cubic manganese(II) orthosilicate [#227]
functional: PET-OMat-S (machine-learned potential)
remark: not the ground state
polycrystalline shear modulus in the Voigt-Reuss-Hill approximation: 76.07 GPa
polycrystalline Young's modulus (Hill): 197.1 GPa
C11: 248.3 GPa
C12: 116.8 GPa
C44: 83.88 GPa
ν_H: 0.295
experiment: Mn2SiO4 (olivine, Pnma): shear modulus 54 GPa (single crystal, 298 K, isotropic average), Poisson's ratio 0.314 (single crystal, 298 K, Hill average of single-crystal constants, resonance)

MgTeO [R3]
functional: r²SCAN
remark: doubtful: it includes the strain energy of another functional's geometry
E_form: -1.37 eV per atom

Ag2CuSn [Pmn21], at 20 GPa
functional: GGA-PBEsol
d_max from Sn to its first coordination shell: 2.841 angstrom
relative change in volume ΔV/V_0: -12.09 %

trigonal Si6CGe5 [#156], (0001) plane strained biaxially by +3%
functional: LDA
DOS within ~0.4 eV of E_F: 0.078 states/eV per atom

cubic calcium strontium tin selenide CaSrSn2Se6 [#225]
functional: GGA-PBEsol
E_form: -0.62 eV per atom

triclinic Fe2SrP4O14 [#2], FM spin arrangement
functional: SCAN
net magnetic moment μ: 0.48 μB/atom

In2Ga2As3F3 [R3]
functional: LDA
DOS within ~0.2 eV of E_F: 0.208 states/eV per atom

orthorhombic PtHfS2Se2 [#44]
functional: GGA-PBE
K_0: 37 GPa

trigonal cadmium sulphide [#156], (0001) plane strained biaxially by +3%
functional: r²SCAN
lattice parameter a: 4.287 angstrom
lattice constant c: 33.01 angstrom
ρ: 4.567 g/cm³
average nearest-neighbor distance: 2.562 angstrom
minimum first-shell distance around S: 2.559 angstrom
d_max from S to its first coordination shell: 2.584 angstrom
experiment: unstrained CdS (phase not stated): density 4.82 g/cm³ (single crystal, hexagonal, class 6mm)

wurtzite indium(III) antimonide, input geometry: Cmc2_1, No. 36
functional: SevenNet-0 (machine-learned potential)
atomic volume: 36.6 A^3/atom
experiment: InSb (F-43m): volume 33.98 Å³/atom (diffraction)

C-type lanthana, (111) plane strained biaxially by +2.4%
functional: PET-MAD-S 1.6 (machine-learned potential)
strain energy: 10.43 meV/atom
half-trace of the in-plane stress tensor (compression negative): 3.723 GPa

Cu6SnGe [Pmm2]
functional: GGA-PBE
lattice parameter a: 4.283 angstrom
b: 5.539 angstrom
lattice constant c: 4.669 angstrom
ρ: 8.584 g/cm³
average nearest-neighbor distance: 2.630 angstrom
minimum first-shell distance around Cu: 2.607 angstrom

trigonal Ga2InP2Sb [#156]
functional: GGA-PBE
E_form: -0.15 eV per atom

trigonal cobalt zinc oxide CoZnO2 [#156], (0001) plane strained biaxially by -3%
functional: rigid-ion Morse (force field)
remark: not the ground state
atomic volume: 11.5 A^3/atom

Ga4Al2N3As3 [P3m1]
functional: PET-MAD-S 1.6 (machine-learned potential)
K_0: 104 GPa

anatase (titania), (001) plane strained biaxially by +1%
functional: Buckingham (force field)
atomic volume: 11.5 A^3/atom
experiment: unstrained TiO2 (I41/amd): volume 11.36 Å³/atom (diffraction)